At the GGA-PBEsol level, cubic Rh1 Sn1 V1 (space group F-43m) shows a volume of 17.8 Å³/atom. According to r2SCAN meta-GGA, SrCo2Si2 (space group I4/mmm) (on the lattice of SrCo2Ge2) has a mean distance to the nearest neighbour of 2.467 Å and a mean distance from the Si site to its 4 nearest neighbours of 2.265 Å. According to GGA-PBEsol, tetragonal As4 Be1 Pb1 Si1 Zn1 (space group I-4) (remark: without LO-TO splitting) has a highest zone-center phonon of 477 cm-1. At the r2SCAN meta-GGA level, orthorhombic Cu1 Mo3 (space group Immm) shows a density of states within about 0.2 eV of the Fermi level of 0.743 states/eV per atom, a mean Fermi velocity of 4.225 10⁵ m/s, a Drude plasma energy (mean over directions) of 5.492 eV and a resistivity times mean free path, ρλ (mean over directions) of 8.465 10⁻¹⁶ Ω m². According to r2SCAN meta-GGA, Heusler TiCu₂In (space group Fm-3m) has a volume of 14.9 Å³/atom. In experiments on it, the volume is 15.05 Å³/atom (diffraction). At the r2SCAN meta-GGA level, trigonal Se1 Sn3 Te2 (space group P-3m1) shows a lowest optical phonon at the zone centre (negative if imaginary) of -50.56 cm⁻¹. At the DFT-LDA level, monoclinic Cu1 Zr2 (space group C2/m) (at 5 GPa) shows a density of states within about 0.2 eV of the Fermi level of 0.979 states/eV per atom. According to HSE06 hybrid DFT, cubic Ca2 Fe1 O6 W1 (space group Fm-3m) (remark: doubtful) has a computed smallest direct gap of 2.923 eV. According to HSE06 hybrid DFT, rhombohedral Au1 Ni5 Sn6 (space group R-3) (-2.25% biaxial strain parallel to (0001), zero out-of-plane strain) has a computed band gap of 0.00 eV. At the MACE-MPA-0 (machine-learned potential) level, trigonal Hf1 Ni2 P2 (space group P-3m1) (remark: without LO-TO splitting) shows a highest zone-center phonon of 331 cm-1. At the r2SCAN meta-GGA level, cubic Mo1 Sn1 W6 (space group Pm-3) (lattice fixed to that of Nb₆MoSn) shows an electron-phonon coupling constant λ of 0.753 and an electrons' mean free path at 300 K of 2.995 nm. At the r2SCAN+D3(BJ) level, monoclinic F8 Y2 Zn1 (space group C2/m) shows a formation energy of -3.94 eV/atom. According to GGA-PBEsol, tetragonal P1 Ru2 Si1 Sr1 (space group I4mm) has a volume of 17.3 Å³/atom. At the HISS level, tetragonal Al1 Na1 S4 Sn1 (space group I-4) (remark: without LO-TO splitting) shows a highest zone-center phonon of 471 cm-1. At the PET-OMAD-S (machine-learned potential) level, trigonal B1 Br1 O3 Pb2 (space group P321) shows a lowest optical phonon at the zone centre (negative if imaginary) of 59.07 cm⁻¹, a mean lattice thermal conductivity at 300 K of 0.564 W/(m K), a lattice thermal conductivity across the c axis at 300 K of 0.653 W/(m K), a lattice thermal conductivity along the c axis at 300 K of 0.385 W/(m K) and a mean lattice thermal conductivity at 300 K with a single isotope of each element of 0.565 W/(m K). At the TM level, CuAl2-type CuIn₂ shows a volume of 18.9 Å³/atom. According to r2SCAN meta-GGA, tetragonal Al3 P1 Sb2 (space group I-4m2) ((110)-plane biaxial strain: -0.5%) has a volume of 26.1 Å³/atom. According to LAK, Ru2CuAl (space group P4/mmm) has a density of states within about 0.2 eV of the Fermi level of 0.771 states/eV per atom and a mean Fermi velocity of 3.792 10⁵ m/s. At the GGA-PBEsol level, trigonal ordered CdS₀.₈Te₀.₂ (space group P3m1) (remark: without LO-TO splitting) shows a highest zone-center phonon of 291 cm-1. According to HSE06 hybrid DFT, Pt7In (space group Fm-3m) has a volume of 15.6 Å³/atom. According to HSE12, YZn2Ga2 (space group Fmmm) has a density of states within about 0.4 eV of the Fermi level of 0.185 states/eV per atom. At the HSE06 hybrid DFT level, KRbO2 (space group Imm2) shows a formation energy of -1.03 eV/atom. At the MACE-MPA-0 (machine-learned potential) level, orthorhombic Cu1 Pt1 (space group Pmma) shows a volume of 13.8 Å³/atom. According to GGA-PBEsol, Pb4Cd2Se5S (space group C2/m) (remark: doubtful: it relaxed to a cell whose proportions differ from the given one's by over 8%) has a volume of 26.0 Å³/atom. According to DFT-LDA, tetragonal In1 V1 Zr2 (space group P4/mmm) has a volume of 18.9 Å³/atom. According to PET-OMat-S (machine-learned potential), hexagonal Ga1 Mg1 Ni2 (space group P6₃/mmc) has an elastic constant C44 of 41.95 GPa, a Poisson's ratio (Hill average) of 0.286, a longitudinal speed of sound in a polycrystal of 5.069 km/s, a transverse speed of sound in a polycrystal of 2.775 km/s and an elastic Debye temperature of 380.8 K. At the r2SCAN meta-GGA level, La2PdIrMg4 (space group Amm2) shows a volume of 23.3 Å³/atom. According to optB88-vdW, tetragonal I4 Rb2 Se1 (space group I4/mmm) (remark: without LO-TO splitting) has a highest zone-center phonon of 140 cm-1. According to r2SCAN-L, monoclinic ordered In₀.₂Al₀.₈P₀.₄Sb₀.₆ (space group Cm) (remark: doubtful) has an electron effective mass of 0.36 m_e. According to r2SCAN meta-GGA, trigonal C1 Si1 Sn1 (space group P3m1) has a density of 4.982 g/cm³, a mean distance to the nearest neighbour of 2.117 Å, a lattice constant a of 3.255 Å, a lattice constant c of 11.54 Å and a mean distance from the C site to its 4 nearest neighbours of 2.072 Å. According to DD-r2SCANH, wurtzite AlN (-2.4% biaxial strain parallel to (11-20), zero out-of-plane strain) has a computed smallest direct gap of 6.985 eV. In experiments on unstrained AlN (2H, P63mc), the band gap is 6.2 eV (300 K). At the GGA-PBEsol level, tetragonal Ag1 Ga1 Zr4 (space group I422) shows a volume of 20.1 Å³/atom.